| compound | space group | case | method | remark | result | observed |
|---|---|---|---|---|---|---|
| Al3RuSc4 | Im-3m, #229 | - | optB86b-vdW | - | Poisson's ratio (Voigt–Reuss–Hill average) 0.257; longitudinal wave velocity of the polycrystalline aggregate 6.482 km/s; polycrystalline shear wave velocity 3.707 km/s; Debye temperature from elastic wave velocities 465.8 K | - |
| FeCo3 | Cmmm | +2.25% uniaxial strain along [001] | BLYP | - | magnetic moment 1.87 μB per atom | - |
| Al2BaO6Sn | P4/mmm, #123 | pressure: 12 GPa | GGA-PBEsol | - | V/N 10.0 Å3/atom | - |
| A15 GaV3 | Pm-3n, #223 | pressure: 4 GPa | GGA-PBE | - | V/N 13.4 Å3/atom | - |
| ZnSe | P63mc | on the lattice of ZnS | MACE-MPA-0 (machine-learned potential) | - | VRH shear modulus G 19.79 GPa; Young's modulus (Voigt–Reuss–Hill average) 56.05 GPa; elastic constant C11 137.0 GPa; elastic constant C12 104.9 GPa; elastic constant C13 85.25 GPa; elastic constant C33 176.7 GPa | unstrained ZnSe (F-43m): shear modulus 29.1 GPa, Young's modulus 69 GPa |
| IPbSbSr | R3m, #160 | - | GLLB-SC | - | hole conductivity effective mass (directional harmonic mean) 0.593 m0 | - |
| CuIn | Pm-3m, #221 | - | GGA-PBE | doubtful | avg. Fermi velocity v_F 11.63 10⁵ m/s | - |
| AlB3N4 | Imm2 | - | PET-MAD-S 1.6 (machine-learned potential) | doubtful: it includes the strain energy of another functional's geometry | ΔE_f -0.99 eV atom⁻¹ | - |
| α-AlF3 | R-3c, #167 | - | HSE06 | - | calculated smallest valence-to-conduction band gap at the same k-point 10.31 eV | band gap 11.0 eV (approximate value) |
| HfO8Ti2V | P2, #3 | - | PBE+U | doubtful: the run may have ended in a false, metastable or unconverged electronic or spin state | largest local spin magnetic moment μ_spin 1.145 Bohr magnetons | - |
| In2Sb2SeTe5 | R3m | - | SevenNet-0+D3(BJ) (machine-learned potential) | without LO-TO splitting | ω_max(Γ) 174 1/cm | - |
| Ag3LiO2 | Ibam, #72 | +2% (001) biaxial strain, out-of-plane dimension fixed | GGA-PBE | - | average electron effective mass 1.17 m0 | - |